First-principles data

- sodium magnesium arsenide (NaMgAs) (space group P4/nmm): r²SCAN cell volume per atom 22.9 Å³/atom; vs observed: volume 23.18 Å³/atom (diffraction)
- silver vanadium oxide (Ag3VO4) (space group I-42m): r²SCAN cell volume per atom 15.2 Å³/atom; vs observed: Ag3VO4 (C2/c): volume 14.55 Å³/atom (153 K, diffraction)